DFT results

TiMoS4 (P-6m2, No. 187), uniaxially strained by +1.5% along [1-100] | LAK | theoretical VBM–CBM gap 0.00 eV
SiGe5N8 (Pm) | HSE06@PBE | theoretical VBM–CBM gap 4.04 eV
Sc2In3AlN6 (Fmmm, No. 69) | r2SCAN | theoretical VBM–CBM gap 1.31 eV
rutile germania (P42/mnm, No. 136) | PBE+D3(BJ)-ATM | theoretical VBM–CBM gap 1.38 eV; vs measured: band gap = 4.68 eV (rutile, 10 K, optical absorption)